Ga3PAs2 [Imm2] by DFT (r2SCAN) (remark: doubtful: it includes the strain energy of another functional's geometry) → formation energy per atom -0.5 eV per atom
Ti2Sn2S7Se [P3m1], ε_[1-100] = +0.8%, uniaxial by PBE+D3(BJ) (remark: doubtful: the cells may differ in a second way, such as a distortion that only some of them made, so their differences needn't come from the stated change) → nearest-neighbor distance averaged over all atoms 2.504 Å, minimum first-shell coordination distance d_min of Ti 2.410 Å, maximum first-shell bond length around titanium 2.601 Å
In4GaAs2Sb3 [R3m], (001)-plane biaxial strain: +1% by DFT-PBE → average volume per atom 33 Å³/atom
γ-Fe2SiO4 by DFT-PBE → electronic density of states near the Fermi level (within about 0.4 eV) 0.420 states/eV per atom, electron spin polarization in an energy window around E_F -99.98 %, largest local spin magnetic moment μ_spin 3.441 Bohr magnetons [experiment: Fe2SiO4 (Pnma): ordered moment = 4 μB (for Fe, 4.2 K, Fe II site)]
Bi2PbSnO6 [R-3] by MACE-MPA-0 (machine-learned potential) → c44 30.72 GPa, isotropic Poisson ratio (VRH) 0.307, polycrystalline P-wave velocity 3.653 km s⁻¹, transverse acoustic velocity v_T in polycrystalline form 1.927 km s⁻¹, Debye temperature from elastic constants 249.1 K
intermetallic YNi5 [P6/mmm] by AM05 → average volume per atom 13 Å³/atom [experiment: volume = 13.58 Å³/atom (diffraction)]
Ba2Ge (barium germanide) [Pnma], ε_[100] = +2%, uniaxial by SevenNet-l3i5+D3(BJ) (machine-learned potential) → strain-induced change in total energy 0.849 meV per atom, tension-positive uniaxial stress 0.359 GPa
ZnCd3Te4 (zinc cadmium telluride) [P-43m] by hybrid DFT (HSE06) → calculated direct band gap 1.524 eV
MgP2TiS6 [C2], using the MgP2TiSe6 cell parameters by PBE+D3(BJ) → magnetic moment per atom 0.2 μ_B/atom
La2CrO4 (lanthanum chromium oxide) [I4/mmm] by SevenNet-l3i5 (machine-learned potential) → average volume per atom 15 Å³/atom
Mg6ZnSe7 (magnesium zinc selenide) [R-3m] by DFT-PBE → crystal density 4.382 g/cm^3, nearest-neighbor distance averaged over all atoms 2.739 Å, a-axis lattice constant 3.882 Å, lattice parameter c 66.54 Å, average Se-site bond length (6 nearest neighbors) 2.745 Å
HfPdTi [Pnma], at 10 GPa by DFT-PBE → a-axis lattice constant 6.195 Å, b 4.351 Å, lattice parameter c 7.706 Å, crystal density 10.64 g/cm^3, nearest-neighbor distance averaged over all atoms 2.577 Å, average Ti-site bond length (9 nearest neighbors) 2.830 Å
FeCo3PdNi3 [P-4m2], -2.4% uniaxial strain along [001] by DFT-PBEsol → magnetic moment per atom 1.2 μ_B/atom
BiIn2SbTe6 [R3m], (001)-plane biaxial strain: +1% by SevenNet-0+D3(BJ) (machine-learned potential) → average volume per atom 31 Å³/atom
AlB2-type YB2, (0001)-plane biaxial strain: -1% by DFT-PBE → calculated band gap E_g 0.0 eV [experiment: unstrained YB2 (P6/mmm): band gap = 0 eV (metallic, no gap)]
intermetallic W3Al5 [P4/mmm] by revTPSS → electronic density of states near the Fermi level (within about 0.2 eV) 0.570 states/eV per atom
NbRu [P4/mmm], +1.2% shear strain between [110] and [001] by DFT (r2SCAN) → electronic density of states near the Fermi level (within about 0.2 eV) 1.134 states/eV per atom, average Fermi velocity 4.697 10⁵ m/s, strain-induced change in total energy 0.362 meV per atom, shear stress τ 0.588 GPa
intermetallic AuSn2 [Fm-3m], using the AuGa2 cell parameters by DFT (LDA) → electronic density of states near the Fermi level (within about 0.2 eV) 0.476 states/eV per atom
BaSrHf2O6 [P4/mmm], -2% uniaxial strain along [010] by PBE+D3(BJ)-ATM → hole effective mass (harmonic mean over directions) 1.306 m_0, strain-induced change in total energy 4.341 meV per atom, tension-positive uniaxial stress -4.838 GPa
MoSiC2 [P-4m2], (001)-plane biaxial strain: +3% by AM05 → electronic density of states near the Fermi level (within about 0.2 eV) 0.644 states/eV per atom, average Fermi velocity 4.018 10⁵ m/s, mean in-plane stress σ_∥ (positive = tensile) 7.905 GPa
CoZn5O6 (cobalt zinc oxide) [P3m1] by HSEsol → magnetic moment per atom 0.2 μ_B/atom
TiSi3O8 [P3], at 1.5 GPa by DFT (r2SCAN) → average volume per atom 16 Å³/atom
AgYO2 (silver yttrium oxide) [R-3m] by DFT-PBE → hole effective mass (harmonic mean over directions) 1.219 m_0
Rb2CrF6 [Fm-3m], +3% biaxial strain in the (001) plane, other dimensions held by DFT-PBEsol → electron spin polarization in an energy window around E_F 100 %, largest local spin magnetic moment μ_spin 1.886 Bohr magnetons, strain-induced change in total energy 1.920 meV per atom, mean in-plane stress σ_∥ (positive = tensile) 1.081 GPa
cubic perovskite CsCaF3 [Pm-3m] by DFT-PBE → calculated direct band gap 7.308 eV
simple cubic Sb by SCAN → average Fermi velocity 16.33 10⁵ m/s
Pb2SnTiO6 [P4mm] by DFT-PBE → calculated direct band gap 2.330 eV
Sn2C5Si [R3m] by PET-OMAD-S (machine-learned potential) → minimum optical phonon frequency ω_min at the Γ point (imaginary modes negative) 66.98 cm-1
TiTaNbN3 [Imm2], -0.5% uniaxial strain along [010] by DFT (r2SCAN) → average volume per atom 10 Å³/atom
Zn4InGaO7 (zinc indium gallium oxide) [P6_3/mmc] by DFT (LDA) (remark: doubtful: it includes the strain energy of another functional's geometry) → formation energy per atom -1.7 eV per atom
intermetallic MoAg [R-3m] by DFT-PBEsol (remark: doubtful) → average Fermi velocity 6.054 10⁵ m/s
B2 NiSi [Pm-3m] by optB86b-vdW → electronic density of states near the Fermi level (within about 0.2 eV) 0.313 states/eV per atom, average Fermi velocity 6.818 10⁵ m/s, energy per atom referenced to the P213 structure 123.8 meV per atom